r²SCAN+rVV10 run on calcite-type AlBO3 finished: bulk modulus = 231 GPa [experimental value: bulk modulus = 207.2 GPa (synchrotron powder XRD in a diamond anvil cell at room temperature)]